With SevenNet-0+D3(BJ) (machine-learned potential), we obtain for rhombohedral Ca3Sc4O9 (No. 146) a cell volume per atom of 13 Å3/atom.
With HSEsol, we obtain for orthorhombic Ta2TiMo9 (No. 71) a cell volume per atom of 15 Å3/atom.
With optB88-vdW, we obtain for tetragonal MnRu4Ge3 (No. 139) a cell volume per atom of 14 Å3/atom.
With DFT (r2SCAN), we obtain for rhombohedral CaZnCdSeO6 (No. 146) (remark: doubtful: the cells may differ in a second way, such as a distortion that only some of them made, so their differences needn't come from the stated change) a cell volume per atom of 12 Å3/atom.
Calculations on tetragonal FeMo (No. 129) with PET-OMat-S (machine-learned potential) (remark: not the ground state) yield a cell volume per atom of 14 Å3/atom.
Calculations on monoclinic Co2NiCu (No. 11) (+3% uniaxial strain parallel to [100]) with DFT-PBEsol yield a cell volume per atom of 11 Å3/atom.
With PET-OMat-S (machine-learned potential), we obtain for NiAg4Al5 (P3m1) (-2% biaxial strain in the (0001) plane) a cell volume per atom of 16 Å3/atom.
Calculations on rhombohedral Cs4MgAs2 (No. 166) with LAK yield a cell volume per atom of 50 Å3/atom.
With DFT-PBEsol, we obtain for rhombohedral CaNi4O8 (No. 166) a cell volume per atom of 12 Å3/atom.
With rVV10, we obtain for orthorhombic C8O4Te2 (No. 58) (+1% biaxial strain parallel to (001)) a cell volume per atom of 16 Å3/atom.
Calculations on rhombohedral CdSn3Se4 (No. 166) with DFT-PBEsol yield a cell volume per atom of 25 Å3/atom.
With rev-vdW-DF2, we obtain for orthorhombic HgO (+0.75% uniaxial strain parallel to [100]) a cell volume per atom of 17 Å3/atom. Measurements on unstrained HgO (Pnma) find a volume of 16.07 Å³/atom (diffraction).
With DFT (r2SCAN), we obtain for Y4SeS2 (R-3m) a cell volume per atom of 24 Å3/atom.
Calculations on tetragonal Na2LiPSe4 (No. 82) with PET-OMat-S (machine-learned potential) yield a cell volume per atom of 25 Å3/atom.
Calculations on orthorhombic MnCoNi6 (No. 25) (+1.5% uniaxial strain parallel to [001]) with SevenNet-l3i5 (machine-learned potential) yield a cell volume per atom of 11 Å3/atom.
Calculations on tetragonal BaLa4Y4 (No. 139) with DFT (r2SCAN) yield a cell volume per atom of 37 Å3/atom.